HSE06 gives AgCuZn2 in I-4m2 (remark: doubtful: it includes the strain energy of another functional's geometry) a heat of formation of -0.05 eV per atom.
GLLB-SC predicts that Rb3OBr in Pm-3m has a reciprocal of the direction-averaged inverse hole effective mass of 1.559 m₀.
LDA gives hexagonal diamond silicon in P6$_3$/mmc, no. 194 (+2% biaxial strain in the (11-20) plane) a volume per atom of 20.4 Å³/atom. When unstrained Si (Fd-3m) is measured, the volume is 20.02 Å³/atom (298 K, diffraction).
SOGGA predicts that rhombohedral V$_2$IrC in R3m, no. 160 has a mean density of states in a window of roughly ±0.2 eV centred on E$_F$ of 0.587 states/eV per atom and a mean carrier speed at the Fermi energy of 3.016 10⁵ m/s.
r²SCAN gives Ca2Ge in Fm-3m a lowest optical phonon frequency at Γ (imaginary shown as negative) of 164.4 cm⁻¹, an orientation-averaged phonon thermal conductivity at 300 K of 6.475 W/mK and an average κ$_L$ at 300 K (isotopically pure) of 6.734 W/mK.
rVV10 gives berndtite (tin disulfide) in P$\bar{3}$m1, no. 164 a lowest optical phonon frequency at Γ (imaginary shown as negative) of 183.0 cm⁻¹.
HSE06 predicts that tetragonal Rh$_3$Cu$_2$In in P4/mmm, no. 123 (remark: doubtful: it includes the strain energy of another functional's geometry) has a heat of formation of -0.13 eV per atom.
HSE06 predicts that monoclinic Ca$_4$Ni$_3$PtGa$_2$ in Cm, no. 8 has a computed band gap of 0.00 eV.